DFT results

Formula	Symmetry	System	Method	Result	measured
orthorhombic InLa4N	Cmcm	-	r²SCAN	optical dielectric constant (real part, 633 nm) -4.3; imaginary part of the dielectric function at 633 nm 19	-
rhombohedral Pt2RhGe3	R-3c	-	r²SCAN	shear modulus G 53.1 GPa; Young's modulus (Y) 144 GPa; Poisson ratio 0.36; mass density 11.8 g cm⁻³; bulk modulus B 169 GPa; elastic anisotropy (universal index) 2.3	-
orthorhombic NiDyGe	Pnma	-	r²SCAN	unscreened Drude plasma energy 3.56 eV; smallest eigenvalue of the unscreened plasma frequency tensor 3.15 eV; lowest bulk plasmon energy 16.05 eV; solar absorptance of an opaque sample 51 %; luminous transmittance T_lum for a 10 nm thin film 33 %; hyperbolic spectral bandwidth Δ(ħω) 0.00 eV	-
orthorhombic MgSb	Pbca	Sb-121 Mossbauer data	r²SCAN+rVV10	Sb isomer shift δ (vs. InSb) 0.50 mm/s; Sb quadrupole coupling constant -15.43 mm/s; Vzz at the Sb nucleus 35.2 ×10²¹ V/m²; ηQ(Sb) 0.11	-
orthorhombic U2Co3O8	Pnnm	-	HSE	calculated direct band gap 3.70 eV	-
trigonal GaLi2K3F9	P-3m1	-	r²SCAN	heat of formation -2.9 eV per atom	-
trigonal VInKCl6	P-31c	-	r²SCAN+U+rVV10	potassium 3p occupation number per atom 6.0; DOS-weighted average of E − E_VBM over occupied K 3p states -13.13 eV; indium 5s occupation number per atom 0.8; DOS-weighted average of E − E_VBM over occupied In 5s states -7.88 eV; indium 5p occupation number per atom 1.4; vanadium 3d occupation number per atom 3.6	-
triclinic MnFe3V2P6O24	P1	-	r²SCAN+U	bulk-to-shear modulus ratio 3.22; longitudinal sound velocity 7.89 km/s; transverse sound velocity 3.70 km/s; Debye-averaged speed of sound 4.16 km/s; Debye temperature 544 K; lower limit of lattice thermal conductivity 1.6 W/(m K)	-
orthorhombic AlBaF5	P2_12_12_1	-	HSE	calculated direct band gap 10.01 eV; calculated E_gap with SO coupling 10.01 eV	-
Sc4Zn3Sn	R-3m	-	r²SCAN	minimum Sc–Zn interatomic distance 2.77 angstrom; minimum Sc–Sn interatomic distance 2.97 angstrom	-
triclinic Nb10Sr3Ba2O30	P1	-	HSE	calculated direct band gap 4.17 eV; calculated E_gap with SO coupling 3.61 eV	Ba0.4Sr0.6Nb2O6 (tetragonal tungsten bronze, P4bm): band gap = 3.35 eV (ceramic, UV-visible absorption); Sr0.6Ba0.4Nb2O6 (alloy, tetragonal tungsten bronze, P4bm): optical gap = 3.85 eV (single crystal, spectroscopic ellipsometry)
monoclinic Ag2Mg3La	C2/m	-	r²SCAN	hyperbolic spectral bandwidth Δ(ħω) 0.00 eV; mean interband ε″ (800–2500 nm) 46	-